Computed values

Crystal  Symmetry  Case  Functional  Result  measured
tetragonal intermetallic Hf2Ni  I4/mcm, #140  -  r2SCAN  cell volume per atom 18 Å^3/atom  volume = 17.95 Å³/atom (diffraction)
rhombohedral intermetallic Hf2Mn3Ir  R-3m, #166  -  r2SCAN  formation energy per atom -0.5 eV per atom  -
orthorhombic Sc3RuC4 (scandium ruthenium carbide)  Immm, #71  -  r2SCAN  net magnetization 0.0 μB per atom  -
rhombohedral Sr2BN2Br  R-3m, #166  -  HSE06  theoretical E_g^dir 4.03 eV  -
K2LiMnH6  P-3m1  (21-30) surface  r2SCAN  γ_surf 0.3 J/m2  -
trigonal CaBeO2 (calcium beryllium oxide)  P3121, #152  (10-10) surface  r2SCAN  γ_surf 1.4 J/m2  -
hexagonal Sr(SH)I  P63mc, #186  -  r²SCAN+rVV10  mass density 3.51 g/cm³; signed distance to the hull of all other phases (positive above) -3 meV atom⁻¹; cohesion energy 3.63 eV per atom  -
hexagonal intermetallic Ti2ReAl3  P63/mmc, #194  -  r2SCAN  modulus of elasticity in shear 101 GPa; elastic modulus (E) 248 GPa  -